Calculated properties

At the PET-MAD-S 1.6 (machine-learned potential) level, simple cubic Bi shows an atomic volume of 34.5 Å^3/atom. Experiment gives Bi (R-3m) a volume of 35.39 Å³/atom (diffraction).
At the MACE-MPA-0 (machine-learned potential) level, TaWS₄ in P-3m1 (remark: doubtful: it includes the strain energy of another functional's geometry) shows a formation energy of -0.91 eV/atom.
According to HSE06, BaSrPb2O6 in P4/mmm has a calculated band gap of 0.00 eV.
According to r²SCAN+D3(BJ), Si2O3H2 in R-3 (-1.2% uniaxial strain along [0001]) has a calculated band gap of 6.87 eV.
According to PBE, HfMn₆Sn₆ in P6/mmm (+0.75% (0001) biaxial strain) has an atomic volume of 17.6 Å^3/atom.
According to SevenNet-l3i5 (machine-learned potential), TaSbV₂O₁₀ in P4 (remark: doubtful) has a Voigt–Reuss–Hill shear modulus of 51.70 GPa, a VRH-averaged elastic modulus E of 109.6 GPa, a VRH Poisson's ratio of 0.060, an isotropic aggregate VP of 4.731 km s⁻¹, a speed of sound (shear waves, polycrystal) of 3.236 km s⁻¹ and a Debye temperature (elastic) of 440.1 K.
According to r²SCAN+rVV10, TiHf₂CN₂ in P-3m1 has an electronic density of states near the Fermi level (within about 0.2 eV) of 0.320 states/eV per atom.
According to GW (G₀W₀@PBE), BiTeCl in P6₃mc (+4.5% biaxial strain in (0001), no Poisson relaxation) has a calculated band gap of 1.55 eV. In experiments on BiTeCl (P63mc), the band gap is 0.77 eV (an absorption edge that doping may raise slightly, at 5 K, by infrared transmission, on thin flakes).
According to PBE, ordered In₀.₇₅Al₀.₂₅Sb in Amm2 has an atomic volume of 34.8 Å^3/atom.
According to WC, ScSbSTe₂ in R3m (using the InSbSTe₂ cell parameters) has a mh* (harmonic average over directions) of 0.261 m0.
According to PBE, In6PAs5 in P3m1 has an atomic volume of 29.1 Å^3/atom.
At the PBEsol level, Pb2CGe in R3m shows a formation energy of 1.01 eV/atom.
At the PBEsol level, ordered PtGe₀.₂₅Si₀.₇₅ in R3 (using the Ni₄GeSi₃ cell parameters) shows an electronic density of states near the Fermi level (within about 0.2 eV) of 0.244 states/eV per atom.
At the r2SCAN level, a freestanding sheet of ordered MoS₀.₅Se₁.₅ (+2.25% in-plane biaxial strain) shows an E_strain of 14.38 meV atom⁻¹ and a mean in-plane stress (σxx + σyy)/2 (negative in compression) of 3.149 N/m.
At the r2SCAN level, ordered Mg₀.₅Cd₀.₂₅Zn₀.₂₅S in P4mm shows a conduction-band effective mass of 0.34 m0.
At the SevenNet-0 (machine-learned potential) level, ordered Sc₀.₅Al₀.₅N in P4/mmm shows a formation energy of -1.46 eV/atom.